First-principles data

| Crystal | Space group | Case | Theory | Result | observed |
|---|---|---|---|---|---|
| orthorhombic TiTaSi4 | F222 | - | PBE | density 6.543 g/cm³; mean distance to the nearest neighbour 2.547 Å; lattice constant a 4.819 Å; lattice constant b 8.341 Å; lattice constant c 8.616 Å; mean distance from the Ta site to its 10 nearest neighbours 2.706 Å | - |
| monoclinic Cd3SSe2 | Cm | - | PBE | density 5.108 g/cm³; mean distance to the nearest neighbour 2.618 Å; lattice constant a 7.486 Å; lattice constant b 12.97 Å; lattice constant c 7.489 Å; β of the conventional cell 109.4 ° | - |
| tetragonal Ti2HfBa3O9 | P4/mmm | - | r²SCAN | density 6.878 g/cm³; mean distance to the nearest neighbour 2.169 Å; lattice constant a 4.068 Å; lattice constant c 12.11 Å; mean distance from the Hf site to its 6 nearest neighbours 2.062 Å | - |
| rhombohedral ordered Ta0.2Nb0.8C | R-3m | - | PBE | density 9.030 g/cm³; mean distance to the nearest neighbour 2.238 Å; lattice constant a 3.170 Å; lattice constant c 38.84 Å; mean distance from the C site to its 6 nearest neighbours 2.242 Å | - |
| trigonal PdK2C2 | P-3m1 | - | PBEsol | density 2.953 g/cm³; mean distance to the nearest neighbour 2.098 Å; lattice constant a 5.092 Å; lattice constant c 5.226 Å; mean distance from the K site to its 12 nearest neighbours 3.360 Å | a = 5.076 Å (4 K, neutron powder diffraction) |
| hexagonal NbYSe4 | P-6m2 | - | PBE+D3(BJ) | density 5.770 g/cm³; mean distance to the nearest neighbour 2.723 Å; lattice constant a 3.565 Å; lattice constant c 13.01 Å; mean distance from the Y site to its 6 nearest neighbours 2.816 Å | - |
| Cu2CdSnO4 | P-3m1 | - | PBE+D3(BJ) | density 6.750 g/cm³; mean distance to the nearest neighbour 2.122 Å; lattice constant a 3.282 Å; lattice constant c 11.14 Å; mean distance from the Sn site to its 6 nearest neighbours 2.149 Å | - |
| trigonal ordered Cs0.5Li0.5I | P-3m1 | - | PBE | density 3.969 g/cm³; mean distance to the nearest neighbour 3.325 Å; lattice constant a 4.700 Å; lattice constant c 8.609 Å; mean distance from the Li site to its 6 nearest neighbours 3.162 Å | - |
| cubic MoPbO3 | - | - | rev-vdW-DF2 | density 9.100 g/cm³; mean distance to the nearest neighbour 2.166 Å; lattice constant a 4.002 Å; mean distance from the Mo site to its first shell of neighbours 2.001 Å | a = 3.999 Å (neutron powder diffraction at room temperature) |
| orthorhombic Tl3B2Ta2NbO12 | Amm2 | - | r²SCAN | density 7.908 g/cm³; mean distance to the nearest neighbour 1.852 Å; lattice constant a 3.938 Å; lattice constant b 15.39 Å; lattice constant c 8.882 Å; mean distance from the Tl site to its 17 nearest neighbours 3.106 Å | - |
| trigonal ordered Ga0.5In0.5N | P3m1 | - | PBEsol | density 6.575 g/cm³; mean distance to the nearest neighbour 2.011 Å; lattice constant a 3.356 Å; lattice constant c 11.01 Å; mean distance from the In site to its 4 nearest neighbours 2.119 Å | - |
| rhombohedral ordered Mg0.5Zn0.5O | R3m | - | PBEsol | density 4.260 g/cm³; mean distance to the nearest neighbour 1.969 Å | - |
| tetragonal Co6WTa | P4/mmm | - | PBE | density 12.58 g/cm³; mean distance to the nearest neighbour 2.536 Å; lattice constant a 3.619 Å; lattice constant c 7.239 Å; mean distance from the W site to its 12 nearest neighbours 2.538 Å | - |
| trigonal B2AlP3 | P3m1 | - | PBEsol | density 2.768 g/cm³; mean distance to the nearest neighbour 2.050 Å; lattice constant a 3.362 Å; lattice constant c 17.34 Å; mean distance from the P site to its first shell of neighbours 2.071 Å | - |
| Na2NiF6 | Fm-3m | - | PBE | density 3.196 g/cm³; mean distance to the nearest neighbour 2.005 Å; lattice constant a 7.689 Å; mean distance from the Na site to its 12 nearest neighbours 2.721 Å | - |
| PbSrTi2O6 | Fm-3m | +2% uniaxial strain along [001] | r²SCAN | density 6.606 g/cm³; mean distance to the nearest neighbour 2.125 Å; shortest distance from Sr to its first shell of neighbours 2.763 Å; longest distance from Sr to its first shell of neighbours 2.798 Å; mean transverse strain -0.508 % | - |